Calculated properties

DD-r2SCANH predicts that LaNbO₄ (No. 13) (in the unit cell of LuNbO₄) has a computed direct band gap of 6.119 eV. When unstrained LaNbO4 (monoclinic fergusonite, C2/c) is measured, the band gap is 4.35 eV (powder, UV-vis diffuse reflectance).
HSE06 hybrid DFT predicts that Al₄N₃P (No. 215) (+2.25% biaxial (001) strain at constant perpendicular cell length) has a computed direct band gap of 0.698 eV.
RS-DDH predicts that AlBN2 (Pm) (+2% uniaxial strain along [100]) has a computed direct band gap of 4.917 eV.
M06-SX predicts that CuAl₃P₂Se₂ (No. 115) (-1% (001) biaxial strain) has a computed direct band gap of 2.150 eV.
rMGGAC gives WO₂ (No. 160) a computed direct band gap of 1.878 eV.
PBE0 predicts that Sc2AlN3 (I4/mmm) (+2% biaxial strain in the (001) plane) has a computed direct band gap of 2.210 eV.
HSE06 hybrid DFT predicts that LiTaPtCd (No. 216) has a computed direct band gap of 1.579 eV.
GFN1-xTB (tight binding) gives ordered Ge₀.₅Si₀.₅C (No. 160) (+1% axial strain along [0001] at fixed cross-section) a computed direct band gap of 1.888 eV.